Computed values

RuPtNi2Al4 in R-3m / DFT-LDA / electronic density of states near the Fermi level (within about 0.2 eV): 0.571 states/eV per atom
Si4Ge3C in P-43m, biaxial ε_∥ = +1.5%, (001) plane / PET-MAD-S 1.6 (machine-learned potential) / V/N: 18.3 Å³/atom
Fe5Co3Pt2 in P4/mmm, biaxial ε_∥ = -1%, (001) plane / GGA-PBEsol / net spin moment: 1.95 μ_B/atom
ordered CdSe0.4Te0.6 in I-4m2 / mBJ / theoretical band gap: 1.56 eV; vs measured: CdSe0.4Te0.6 (alloy): band gap = 1.32 eV (minimum of gap versus composition)
WV2 in Fd-3m / GGA-PBE / Hill-averaged Poisson ratio: 0.319 / longitudinal wave speed c_L in a polycrystal: 5.707 km s⁻¹ / transverse wave speed c_T in a polycrystalline solid: 2.939 km s⁻¹ / Debye temperature from elastic constants: 404.0 K
In7PAs6 in R3 / PBE0 / theoretical minimum direct band gap: 1.189 eV
wurtzite InAs in P63mc, +1% biaxial strain in the (0001) plane / GGA-PBE / lowest optical phonon frequency at Γ (imaginary shown as negative): 40.53 1/cm
ordered SnS1.5Se0.5, ultrathin sheet, uniaxial strain of +6% parallel to the shortest primitive vector / GGA-PBEsol / theoretical minimum direct band gap: 0.994 eV
Zn2HfSnO6 in R3, +1.6% biaxial strain in the (10-10) plane / HSE06@PBE / theoretical minimum direct band gap: 4.151 eV
ordered Ba0.5Sr0.5ZrO3 in Imm2, biaxial ε_∥ = -1%, (010) plane / rigid-ion Morse (force field) / strain energy: 3.957 meV/atom / mean in-plane stress σ_∥ (positive = tensile): -4.479 GPa
β-cobalt / GGA-PBEsol / c12: 193.1 GPa / c44: 169.0 GPa / maximum local spin moment: 1.732 μB; vs measured: C12 = 160 GPa (298 K), C44 = 92 GPa (298 K); Co (cubic close-packed (fcc), nanocrystalline, Fm-3m): ordered moment = 1.8 μB (film, 21.6 nm, for Co, 300 K, SQUID magnetometry)
Sc2InN3 in Immm, -3.6% axial strain in the [100] direction / GGA-PBE / V/N: 11.8 Å³/atom
ordered Sr0.5Ca0.5ZrO3 in P4/mmm / MACE-MPA-0 (machine-learned potential) / lowest optical phonon frequency at Γ (imaginary shown as negative): -192.8 1/cm
ordered Cs0.5Na0.5H in R-3m / GGA-PBE / m_e*: 0.51 m0
BaMgHfZrO6 in Pmmm / r2SCAN meta-GGA / m_e*: 0.43 m0
lead zirconate (PbZrO3) in I4/m / mBJ / theoretical minimum direct band gap: 3.522 eV
CaF2-type cobalt disilicide, +3% shear deformation between [001] and [110] / GFN1-xTB (tight binding) / lowest optical phonon frequency at Γ (imaginary shown as negative): 302.2 1/cm
TaTiRu2Rh2Co2 in Pmmm, biaxial ε_∥ = +1.2%, (001) plane / GGA-PBEsol / electronic density of states near the Fermi level (within about 0.2 eV): 1.029 states/eV per atom / strain energy: 4.196 meV/atom / mean in-plane stress σ_∥ (positive = tensile): 4.608 GPa
Zr4HfO10 in R-3m, at 4 GPa / SevenNet-l3i5 (machine-learned potential) / V/N: 11.1 Å³/atom
MnNiTe2 in R-3m / PET-OMat-S (machine-learned potential) / V/N: 20.8 Å³/atom
ScAlN2 in P4/mmm, +0.8% biaxial strain in the (100) plane / GGA-PBEsol / V/N: 10.0 Å³/atom
Al5Sb3Bi2 in R3m / GGA-PBE / formation energy per atom: -0.07 eV atom⁻¹
Ni2PAs in C2/m, at 2 GPa / GGA-PBEsol / unit-cell parameter a: 11.46 Å / cell parameter along the b axis: 3.482 Å / c lattice constant: 6.036 Å / density ρ: 7.197 g cm⁻³ / avg. NN distance r_NN: 2.287 Å / minimum distance from Ni to its nearest neighbors: 2.240 Å
ordered Sn0.5Ge0.5Si2N4 in Pm, biaxial ε_∥ = -3%, (001) plane / GGA-PBE / distance from germanium to the furthest atom in its first coordination sphere: 1.858 Å / lattice strain perpendicular to the (001) planes: 1.989 %